Computed values

At the r²SCAN level, NiIr2Se4 (Fd-3m) shows a volume of 19 Å³ per atom.
According to r²SCAN, Zr₃Fe₈In (R3m, No. 160) has an elastic constant (C11) of 246 GPa, an elastic constant (C12) of 82.1 GPa, an elastic constant (C13) of 71.0 GPa, an elastic constant (C33) of 248 GPa, an elastic constant (C44) of 68.2 GPa and an elastic constant (C14) of -13.6 GPa.
According to r²SCAN, La₃Rh₄Al₂ (C2/m, No. 12) has a permittivity at 633 nm (ε1) of 0.76 and a permittivity at 633 nm (ε2) of 20.
According to r²SCAN, LaPtSnSi (P2₁/m, No. 11) has an electrons per atom (filled shells, Sn 5s) of 1.3, a band centre from the Fermi level (filled shells, Sn 5s) of -7.78 eV, an electrons per atom (filled shells, Sn 5p) of 2.7, a band centre from the Fermi level (filled shells, Sn 5p) of -2.78 eV, an electrons per atom (filled shells, Si 3p) of 2.7 and a band centre from the Fermi level (filled shells, Si 3p) of -3.83 eV.
At the r2SCAN+rVV10 level, C₁₂H₂₄B₂F₈GdNa₅O₂₁ (R32, No. 155) shows an energy of formation of -1.4 eV per atom.
At the r2SCAN shifted to the HSE06 gap level, Tl₂BaTa₂O₇ (I4/mmm, No. 139) shows a refractive index at long wavelengths of 2.23, an electronic permittivity of 4.96, a refractive index at 589 nm of 2.30, a birefringence at long wavelengths of 0.015, a birefringence at 589 nm of 0.007 and a Abbe number of 22.
According to r2SCAN shifted to the HSE06 gap, Na3Ti2VSe6 (C2/m) has a computed onset above band gap of 0.22 eV, an onset of direct absorption at 10 per μm of 1.47 eV, a direct absorption at 589 nm of 20 per μm and an efficiency of an ideal solar cell 0.5 μm thick by direct absorption of 24.4 %.
At the r²SCAN level, Ni₇Rh (Fm3̄m, No. 225) (remark: metallic, and in good metals electrons carry most of the heat) shows a bulk over shear modulus of 2.06, a longitudinal sound speed of 6.13 km/s, a transverse sound speed of 3.33 km/s, a mean sound speed of 3.71 km/s, a Debye temperature of 496 K and a minimum lattice thermal conductivity of 1.4 W/(m K).
At the r²SCAN level, BaPd₄Ga₆ (P6̄m2, No. 187) shows a permittivity at 633 nm (ε1) of -14 and a permittivity at 633 nm (ε2) of 16.
At the r²SCAN level, Hf₇B₆CN₂ (Cmmm, No. 65) shows an electrons per atom (filled shells, Hf 5d) of 2.8, a band centre from the Fermi level (filled shells, Hf 5d) of -3.74 eV, an electrons per atom (filled shells, B 2p) of 2.5, a band centre from the Fermi level (filled shells, B 2p) of -4.57 eV, an electrons per atom (filled shells, C 2p) of 3.3 and a band centre from the Fermi level (filled shells, C 2p) of -4.00 eV.
At the r²SCAN level, Ni₁₂Sn₃Te (P4/mmm, No. 123) shows an interband ε2 (3 eV) of 9.0 and an interband ε2 (5 eV) of 8.9.
According to r²SCAN, CaYPd₅As₂ (P4/mmm, No. 123) has an absorption of a small sphere in water (400 to 700 nm) of 20 μm²/μm³ and an absorption of a small sphere in water (700 to 1350 nm) of 4.5 μm²/μm³.
At the r²SCAN level, SrMgRhGe₂ (I4̄m2, No. 119) shows an energy of formation of -0.6 eV per atom.
At the r²SCAN level, LaRh₂GaAs (P4/nmm, No. 129) shows an absorption of a small sphere in water (400 to 700 nm) of 17 μm²/μm³ and an absorption of a small sphere in water (700 to 1350 nm) of 7.4 μm²/μm³.
According to r2SCAN+U, AgCuMnCl₆ (C2/c, No. 15) has a mean Bader basin volume (Ag) of 18.9 Å³, a mean Bader basin volume (Cu) of 10.9 Å³, a mean Bader basin volume (Mn) of 10.0 Å³ and a mean Bader basin volume (Cl) of 26.8 Å³.
At the r²SCAN level, Ni₂IrSi (Fmmm, No. 69) shows a magnetisation of 0.22 T and a spin polarisation at Fermi level of -10 %.
According to r²SCAN, La₂PdPt₃Si₄ (P4̄m2, No. 115) has a reflectance (450 nm) of 39 %, a reflectance (550 nm) of 43 %, a reflectance (633 nm) of 48 % and a reflectance (650 nm) of 48 %.
At the r²SCAN level, Mg₃PdAg₂ (P3̄m1, No. 164) (remark: metallic, and in good metals electrons carry most of the heat) shows a bulk over shear modulus of 2.48, a longitudinal sound speed of 4.41 km/s, a transverse sound speed of 2.26 km/s, a mean sound speed of 2.53 km/s, a Debye temperature of 291 K and a minimum lattice thermal conductivity of 0.74 W/(m K).
At the r²SCAN level, CrRh₆Pd (P4/mmm, No. 123) shows a bulk modulus of 239 GPa.
According to r²SCAN, RhPt₅In₂ (Pbam, No. 55) has a states at the Fermi level per eV per atom of its element (Rh 4d) of 1.57, a states at the Fermi level per eV per atom of its element (Pt 5d) of 0.79, a states at the Fermi level per eV per atom of its element (In 5s) of 0.17 and a states at the Fermi level per eV per atom of its element (In 5p) of 0.11.
According to r²SCAN, Mg2NbRh3 (P-3m1) has a mean Bader basin volume (Mg) of 5.1 Å³, a mean Bader basin volume (Nb) of 13.3 Å³ and a mean Bader basin volume (Rh) of 22.3 Å³.
At the r²SCAN level, Y2Pd2Ga3 (C2/m) shows an energy of formation of -0.8 eV per atom.
According to r²SCAN, Nb₂CoAl₃ (P6₃/mmc, No. 194) has a net moment of 0.0 μB per atom.
According to r²SCAN, Y₂Cu₂Sn (Cmmm, No. 65) has a states at the Fermi level per eV per atom of its element (Y 4d) of 1.18, a states at the Fermi level per eV per atom of its element (Cu 3d) of 0.091, a states at the Fermi level per eV per atom of its element (Sn 5s) of 0.036 and a states at the Fermi level per eV per atom of its element (Sn 5p) of 0.38.
According to r2SCAN+U shifted to the HSE06 gap, La₂CoMnO₆ (R3̄, No. 148) has a refractive index at long wavelengths of 2.44, an electronic permittivity of 5.94, a refractive index at 589 nm of 2.64, a birefringence at long wavelengths of 0.045, a birefringence at 589 nm of 0.044 and an onset of direct absorption at 1 per μm of 3.01 eV. In experiments on La2CoMnO6 (monoclinic double perovskite, P21/c), the electronic permittivity is 3.84 (ceramic, 300 K, infrared reflectivity).
At the r2SCAN+SOC level, GaPSe₄ (P2₁/c, No. 14) shows a valence spin splitting of 0.00 meV, a valence spin splitting coefficient α of 0.00 eV Å, a conduction spin splitting of 0.00 meV and a conduction spin splitting coefficient α of 0.00 eV Å.
At the r²SCAN level, AuCrGeSe3 (Cmcm) shows a hole mass (along a) of 0.61 m_e, a hole mass (along b) of 0.69 m_e and a hole mass (along c) of 1.5 m_e.
At the r²SCAN level, Y₅Zr (Amm2, No. 38) shows a log moment slope with log volume of 0.65 and a hydrostatic bulk modulus of 46.3 GPa.
At the r2SCAN+U level, CsKUF₆ (P312, No. 149) shows an energy above hull of 91 meV/atom and a density of 3.88 g/cm³.
According to r²SCAN, Mn2Si (Pnma) has an elastic constant (C11) of 182 GPa, an elastic constant (C12) of 144 GPa, an elastic constant (C13) of 75.1 GPa, an elastic constant (C22) of 289 GPa, an elastic constant (C23) of 74.6 GPa and an elastic constant (C33) of 266 GPa.
At the r²SCAN level, NiPt₄Zn₃ (I4/mmm, No. 139) shows a net moment of 0.0 μB per atom.
At the r²SCAN level, Hf₂ZrNiPd₃As₄ (Pm, No. 6) shows a states at the Fermi level of 0.089 per eV per atom.